Simulation summary

hexagonal WSi2 (P6222), +2% uniaxial strain along [0001], other dimensions held / M06-2X / calculated smallest direct gap: 3.271 eV / median energy of the optical transitions: 6.534 eV
Fe3CoPdNi (P4mm, No. 99) / EAM (force field) (remark: doubtful: it relaxed to a cell whose proportions differ from the given one's by over 8%) / bulk modulus: 164 GPa
C6H8N2O2 (P21/c), at 2 GPa / HSE06+D3 / volume: 7.8 Å³/atom [lab value: C6H8N2O2 (P21/c) at ambient pressure: volume = 9.13 Å³/atom (100 K, diffraction)]
CO2 (Pa-3), +1.5% uniaxial strain along [110] / rev-vdW-DF2 / volume: 14.3 Å³/atom [lab value: unstrained CO2 (Pa-3): volume = 14.82 Å³/atom (150 K, diffraction)]
Na2SiMoN4 (I-4, No. 82) / DFT-HSE06 / lattice constant a: 5.169 Å / lattice constant c: 8.080 Å / density: 3.478 g/cm³ / mean distance to the nearest neighbour: 1.936 Å / shortest distance from Mo to its first shell of neighbours: 1.835 Å / longest distance from Mo to its first shell of neighbours: 1.835 Å
Mn5Fe2Co3 (P4/mmm, No. 123), -1% biaxial strain in the (100) plane / MEAM (force field) / volume: 11.6 Å³/atom
Hf2TiSiO8 (Cmm2, No. 35), -3% biaxial strain in the (001) plane, other dimensions held / DFT (LDA) / electron effective mass: 1.47 m_e
C10H8I2N2Pt (C2/c, No. 15) / DFT-r2SCAN (remark: doubtful) / hole mass (harmonic mean over directions): 3.073 m_e
Pt5Pd (P4/mmm, No. 123) / DFT-HSE06 / volume: 15.1 Å³/atom
BaSn3S4 (Cmmm) / AM05 / volume: 26.5 Å³/atom
ordered Sn0.4375Ge0.4375Si0.125 (P3m1, No. 156) / DFT-PBEsol / volume: 27.4 Å³/atom
SiCl4 (I-43m, No. 217), at 1.5 GPa / TASK / hole mass (harmonic mean over directions): 1.919 m_e / median energy of the optical transitions: 12.69 eV